Formula	Symmetry	System	Theory	Remark	Result	observed
Li-Zn compound Li2Zn	Cm, no. 8	v(Li)[0] (site 1 of 2), supercell of 27 atoms	PBE	-	average DOS within approximately ±0.4 eV of the Fermi level 0.389 states/eV per atom	-
hexagonal graphite (carbon)	-	2D sheet, 3-layer-thick film	rev-vdW-DF2	-	WF 4.46 eV	C (P63/mmc): work function = 4.8 eV (film, 7 layers, Kelvin probe force microscopy in ultra-high vacuum)
WSSe	-	Cl(S) in a sheet, substitution level 1/12	PBEsol	doubtful	ΔE_sub 1.64 eV	-
Ti-Ru-Ni-Al compound TiRuNiAl	P4mm, no. 99	-	MS2	-	average DOS within approximately ±0.4 eV of the Fermi level 0.386 states/eV per atom	-
AlInP2	P-4m2	-	PBE	-	Debye temperature from elastic wave velocities 377.6 K	-
hafnium tantalum selenide HfTaSe4	P2/m, no. 10	2D sheet, 1-layer slab	LDA	-	cleaving energy 0.38 J m⁻²	-
LiAsF6 (lithium hexafluoroarsenate(V))	R-3, no. 148	F(i)[0], supercell of 32 atoms	PBE	-	M_tot per cell 1 μB; max. atomic spin moment m_s 0.557 μB	-
(001) SnGeO4 surface	P21/c, no. 14	film 10.2 angstroms in thickness	PBEsol	-	ionization potential 7.34 eV	-
(111) cuprite-type argentous oxide surface	-	film 5.4 angstroms in thickness	PBEsol	-	ionization potential 5.40 eV	-
SnGe6Si	P3m1, no. 156	v(Sn)[0], supercell of 32 atoms	LDA	-	average DOS within approximately ±0.4 eV of the Fermi level 0.196 states/eV per atom	-
(11-20) MgZnNF surface	P-6m2, no. 187	film 3.5 angstroms in thickness	PBEsol	-	surface energy per unit area 0.48 J m⁻²	-
lanthanum aluminum gallium oxide La2AlGaO6	C2/m, no. 12	-	r2SCAN+D3(BJ)	-	incompressibility 198 GPa	-